Crystal, Space group, Case, Functional, Remark, Result, expt.
orthorhombic CuAuSc, "Cmcm, orthorhombic", -, LDA, doubtful: it includes the strain energy of another functional's geometry, formation energy -0.51 eV/atom, -
orthorhombic PtMo2B2, "Immm, orthorhombic", using the Mo2CoB2 cell parameters, r2SCAN, -, electron-phonon resistivity at 300 K 18.6 μΩ cm, -
orthorhombic In2Rh, "Cmc2_1, orthorhombic", "ε_[001] = +1.5%, uniaxial", HSE06, without LO-TO splitting, highest-frequency Γ mode without LO–TO splitting 223 cm-1, -
tetragonal Mg4Na2Cs2AsP3, "I4mm, tetragonal", -, r2SCAN, -, formation energy -0.76 eV/atom, -
cubic GaRh7, "Fm-3m, cubic", -, r2SCAN, -, min. optical phonon freq. at Γ (imag. as negative) 112.6 cm-1, -
CuGaAl, P4/nmm, -, LDA, -, density of states N(E) averaged over approximately E_F ± 0.2 eV 0.274 states/eV per atom, -
tetragonal CdMgSe2, "P-4m2, tetragonal", -2.4% isotropic strain within the (001) plane, r2SCAN, -, length of lattice vector a 4.176 Å; lattice constant c 6.209 Å; mass density 4.518 g/cc; mean nearest-neighbor separation 2.581 Å; smallest first-neighbour distance of selenium 2.560 Å; longest Se–X distance (X = first-shell neighbor) 2.645 Å, -
InGaSe2, R3m, -, RS-DDH+SOC, -, theoretical minimum direct band gap 1.355 eV, -
orthorhombic Zn2SeTe, "Pmn2_1, orthorhombic", -, Stillinger-Weber (force field), -, isotropic shear modulus μ (Hill approximation) 31.04 GPa; Young's modulus (Voigt–Reuss–Hill average) 81.60 GPa; Poisson's ratio ν_H in the Hill approximation 0.315; longitudinal wave velocity of the polycrystalline aggregate 4.577 km/s; transverse sound velocity v_t of the polycrystalline aggregate 2.381 km/s; Debye temperature derived from elastic moduli 269.2 K, -
CaCu5-type Pt5Sr, -, +2.4% isotropic strain within the (10-10) plane, HSE06, -, volume per atom 19.1 Å^3/atom, unstrained Pt5Sr (P6/mmm): volume 18.35 Å³/atom (diffraction)
monoclinic Ba2SiGeSe6, "C2, monoclinic", -, PBEsol, -, harmonic mean of the directional hole effective masses 0.472 m_0; highest Gamma-point phonon wavenumber of the calculated cell 454.1 cm-1, -
orthorhombic CuCaCsSe2, "Cmme, orthorhombic", -, PBEsol, -, volume per atom 32.1 Å^3/atom, -
orthorhombic Al2Ru, "Fddd, orthorhombic", external pressure of 3 GPa, PBEsol, -, min. optical phonon freq. at Γ (imag. as negative) 137.2 cm-1, -
monoclinic SiGe, "P2_1, monoclinic", "ε_[100] = -3%, uniaxial", r2SCAN, -, energy relative to the unstrained structure 10.76 meV per atom; applied uniaxial stress (σ > 0 for tension) -5.935 GPa, -
trigonal YLi2NaP2, "P-3m1, trigonal", using the NaLi2AcP2 cell parameters, PBEsol, -, min. optical phonon freq. at Γ (imag. as negative) 86.88 cm-1, -
Ca2Rh3Ni, R-3m, "+2% uniaxial strain along [1-100], other dimensions held", PET-OMat-S (machine-learned potential), -, min. optical phonon freq. at Γ (imag. as negative) 99.09 cm-1, -
CsBrF2, R-3m, -, MS0, -, volume per atom 24.4 Å^3/atom, -
cubic AgPdHf2, "Fm-3m, cubic", -, PBEsol+SOC, -, density of states N(E) averaged over approximately E_F ± 0.2 eV 1.090 states/eV per atom, -
rhombohedral Ga4InP4Sb, "R3m, rhombohedral", -, r2SCAN, -, volume per atom 22.9 Å^3/atom, -
NaTaF6, P42/mcm, -, rSCAN, -, theoretical band-gap energy 6.82 eV, -
cubic K6OTe2, "Fm-3m, cubic", -, MS0, -, volume per atom 34.5 Å^3/atom, -
Ba2V2Se2OF2, I4/mmm, "+1.5% uniaxial strain along [100], other dimensions held", HSE06, not the ground state, highest spin magnetic moment among all atomic sites 2.410 Bohr magnetons; energy relative to the unstrained structure 1.991 meV per atom; applied uniaxial stress (σ > 0 for tension) 2.137 GPa, -
scheelite-type calcium molybdate, "I4_1/a, tetragonal", +1% isotropic strain within the (001) plane, r2SCAN, -, volume per atom 13.1 Å^3/atom, unstrained CaMoO4 (I41/a): volume 12.98 Å³/atom (diffraction)
Ba3MgCd2O6, C2, -, PBEsol, -, volume per atom 18.2 Å^3/atom, -
Heusler InPd2Gd, -, -, PBEsol+DMFT, -, largest lasting magnetic moment of any d shell in the paramagnetic regime 0.000 Bohr magnetons; instantaneous d-shell moment (maximum over sites) 0.731 Bohr magnetons; quasiparticle mass enhancement 1/Z 1.010, -
tetragonal HgCd4SeTe4, "I-4m2, tetragonal", -, Stillinger-Weber (force field), -, single-crystal elastic constant C44 23.72 GPa; Poisson's ratio ν_H in the Hill approximation 0.303; longitudinal wave velocity of the polycrystalline aggregate 3.365 km/s; transverse sound velocity v_t of the polycrystalline aggregate 1.789 km/s; Debye temperature derived from elastic moduli 186.3 K, -
beta-PbO2, P42/mnm, -, SG4, without LO-TO splitting, highest-frequency Γ mode without LO–TO splitting 614 cm-1, highest zone-centre phonon 653 cm⁻¹ (Raman)
Be5STe4, R3m, "+2% biaxial strain in the (10-10) plane, other dimensions held", LDA, -, theoretical band-gap energy 1.54 eV, -
orthorhombic HRhSe2, "Pmn2_1, orthorhombic", -, HSE06+D3(BJ), -, min. optical phonon freq. at Γ (imag. as negative) 57.86 cm-1, -
tetragonal Fe5W3, "P4/mmm, tetragonal", external pressure of 4.5 GPa, r2SCAN, -, volume change -1.814 %, -
tetragonal magnesium orthosilicate, "I-42d, tetragonal", -, r2SCAN, -, mass density 3.007 g/cc; mean nearest-neighbor separation 1.732 Å; length of lattice vector a 6.928 Å; lattice constant c 6.474 Å; minimum nearest-neighbour distance for Mg 1.968 Å, "Mg2SiO4 (forsterite, Pnma): density 3.224 g/cm³ (single crystal, 298 K)"
epsilon-tantalum nitride, "P-62m, hexagonal", -, LDA, -, density of states N(E) averaged over approximately E_F ± 0.4 eV 0.121 states/eV per atom, -